DFT results

scandium tantalate [P-4m2], pressurized to 4.5 GPa
functional: DFT-r2SCAN
cell volume per atom: 10.3 Å3/atom

LaNi2P2 [I4/mmm]
functional: DFT-PBE
cell volume per atom: 15.5 Å3/atom
lab value: volume = 15.47 Å³/atom (diffraction)